Computed values

[DFT-HSE06] PbSnO₃ (#140): volume = 13.4 Å³ per atom; vs lab value: PbSnO3 (Fd-3m): volume 15.39 Å³/atom (diffraction)
[HSE06+D3] In₂Ga₄Te₅Se (#8): volume = 31.6 Å³ per atom
[DFT-r2SCAN] Pd₅Cd (#12): volume = 15.5 Å³ per atom
[DFT-r2SCAN] CoPS (Pca21): volume = 13.2 Å³ per atom
[vdW-DF-cx] Ta3Pt (Pm-3n): volume = 17.1 Å³ per atom
[SevenNet-0 (machine-learned potential)] TiNbZn6 (P4/mmm): volume = 15.2 Å³ per atom
[DFT-PBEsol] CrRh3Pt2 (Cm): volume = 13.7 Å³ per atom
[DFT-PBEsol] PtBiSe (#31): volume = 23.3 Å³ per atom
[DFT-HSE06] ordered Mg₀.₅Zn₀.₅S (#26): volume = 21.3 Å³ per atom
[PET-OMat-S (machine-learned potential)] Y₂CoMnO₆ (#14): volume = 11.3 Å³ per atom
[DFT-r2SCAN] HfZrSi₂O₈ (#119): volume = 10.8 Å³ per atom
[DFT-HSE06] Ba₈Zn₄N₄SbAs₂P (#8): volume = 26.6 Å³ per atom
[SCAN+rVV10] B1 CdS: volume = 20.0 Å³ per atom; vs lab value: CdS (F-43m): volume 24.81 Å³/atom (diffraction)
[MACE-MPA-0 (machine-learned potential)] Rb4ZnCdPbSn (Cm): volume = 42.3 Å³ per atom
[DFT-PBEsol] Ge8Sn4SeSTe10 (Cm): volume = 26.9 Å³ per atom
[DFT-r2SCAN] Hf₆AuAs₂ (#189): volume = 19.7 Å³ per atom